When orthorhombic OsB2 (Pmmn) (+1% biaxial strain in the (001) plane) is calculated with AM05, the cell volume per atom is 9 Å3/atom. In experiments on unstrained OsB2 (Pmmn), the volume is 9.14 Å³/atom (diffraction).
When Zr3VCN (Imm2) is calculated with r²SCAN, the D(E) averaged from about 0.2 eV below to about 0.2 eV above E_F is 0.506 states/eV per atom.